Within BEEF-vdW, SnCd₄Se₄Te [R3m, No. 160] ((0001) biaxial strain, ε = +2.4%) is found to have a DOS near E_F (about ±0.2 eV) of 0.142 states/eV per atom.

Within LAK, Pt₄Al₅Ge [Cmmm, No. 65] (at the lattice parameters of Ru₄Al₅Ge) is found to have a DOS near E_F (about ±0.2 eV) of 0.244 states/eV per atom.

Within HSE06+D3(BJ), ZrPtSe₂Te₂ [P3̄m1, No. 164] is found to have a DOS near E_F (about ±0.2 eV) of 0.171 states/eV per atom.

Ge₃S₂Te₄ [P3m1, No. 156] (at a pressure of 1 GPa) was studied in vdW-DF3-opt2, where its DOS near E_F (about ±0.2 eV) equals 0.673 states/eV per atom.

Within TASK, Ta₂IrAl₅ [C2/m, No. 12] (ε_[010] = +3.6%, uniaxial) is found to have a DOS near E_F (about ±0.2 eV) of 0.447 states/eV per atom.

Mn2P [I4/mcm] was studied in DFT (LDA), where its DOS near E_F (about ±0.2 eV) equals 1.185 states/eV per atom.

Within SCAN, Bi2RuTiO6 [C2/m] (at 16 GPa) is found to have a DOS near E_F (about ±0.2 eV) of 0.289 states/eV per atom.

Within OFR2, body-centered cubic Si [Im3̄m, No. 229] is found to have a DOS near E_F (about ±0.2 eV) of 0.448 states/eV per atom and an average v_F of 18.13 10⁵ m/s.

Hf₆RhGa₂ [P6̄2m, No. 189] was studied in DFT-r2SCAN, where its DOS near E_F (about ±0.2 eV) equals 0.922 states/eV per atom.

Ti₂Sn [P6₃/mmc, No. 194] was studied in mTASK, where its DOS near E_F (about ±0.2 eV) equals 0.316 states/eV per atom.

Na₂LiFeH₆ [P3̄m1, No. 164] was studied in WC, where its DOS near E_F (about ±0.2 eV) equals 0.559 states/eV per atom, its spin polarization near the Fermi level equals -100 % and its maximum spin magnetic moment on a single atom equals 1.025 Bohr magnetons.

ordered Mg₀.₅Zn₀.₅Ag [P4/mmm, No. 123] was studied in DFT-PBEsol, where its DOS near E_F (about ±0.2 eV) equals 0.255 states/eV per atom.

Within DFT-HSE06, IrMn₃Ag₂ [Pm, No. 6] ((001) biaxial strain, ε = -2%) is found to have a DOS near E_F (about ±0.2 eV) of 0.387 states/eV per atom, a spin polarization near the Fermi level of -16.31 % and a maximum spin magnetic moment on a single atom of 4.513 Bohr magnetons.

Within r2SCAN+rVV10+SOC, CaIr₂Pb₇ [I4/mmm, No. 139] (at the lattice parameters of CaIr₂In₇) is found to have a DOS near E_F (about ±0.2 eV) of 0.398 states/eV per atom.

MnP-type NiSi [Pnma] (+5.4% shear strain between [001] and [100]) was studied in DFT (LDA), where its DOS near E_F (about ±0.2 eV) equals 0.277 states/eV per atom.

RuCu₃Al₄ [P4/mmm, No. 123] was studied in HSE12s, where its DOS near E_F (about ±0.2 eV) equals 0.301 states/eV per atom, its Hill-averaged shear modulus G_H equals 57.95 GPa, its VRH-averaged elastic modulus E equals 152.8 GPa, its elastic stiffness coefficient c11 equals 255.7 GPa, its elastic stiffness coefficient c12 equals 45.12 GPa and its elastic stiffness coefficient c13 equals 122.9 GPa.

Within r2SCAN+SOC, IrPt₃ [Pm3̄m, No. 221] (remark: doubtful) is found to have a DOS near E_F (about ±0.2 eV) of 1.327 states/eV per atom.

RhCoHgAl [F4̄3m, No. 216] was studied in DFT (LDA), where its DOS near E_F (about ±0.2 eV) equals 0.679 states/eV per atom, its average v_F equals 3.174 10⁵ m/s and its maximum spin magnetic moment on a single atom equals 0.000 Bohr magnetons.

W₂Co₃Ag₃ [Amm2, No. 38] was studied in DFT-PBEsol, where its DOS near E_F (about ±0.2 eV) equals 1.016 states/eV per atom.

NbMo₃CN₃ [P3m1, No. 156] ((0001) biaxial strain, ε = +1.6%) was studied in DFT (LDA), where its DOS near E_F (about ±0.2 eV) equals 0.361 states/eV per atom.

Within DFT-PBEsol, Zr2P2Te [Immm] is found to have a DOS near E_F (about ±0.2 eV) of 0.214 states/eV per atom.

In experiments on Ti0.8Hf0.2N (alloy, Fm-3m), the Young's modulus is 447 GPa (film, Berkovich nanoindentation). HfTi4N5 [I4/mmm] was studied in DFT-HSE06, where its DOS near E_F (about ±0.2 eV) equals 0.327 states/eV per atom, its Hill-averaged shear modulus G_H equals 192.8 GPa, its VRH-averaged elastic modulus E equals 475.1 GPa, its elastic stiffness coefficient c11 equals 553.8 GPa, its elastic stiffness coefficient c12 equals 215.0 GPa and its elastic stiffness coefficient c13 equals 139.4 GPa.

LaPdCuZn [R3m, No. 160] ((0001) biaxial strain, ε = -1%) was studied in WC, where its DOS near E_F (about ±0.2 eV) equals 0.621 states/eV per atom and its average v_F equals 4.885 10⁵ m/s.

Within DFT-r2SCAN, Co₃GaGe₂ [P6/mmm, No. 191] is found to have a DOS near E_F (about ±0.2 eV) of 0.659 states/eV per atom, a spin polarization near the Fermi level of -63.69 % and a maximum spin magnetic moment on a single atom of 0.351 Bohr magnetons.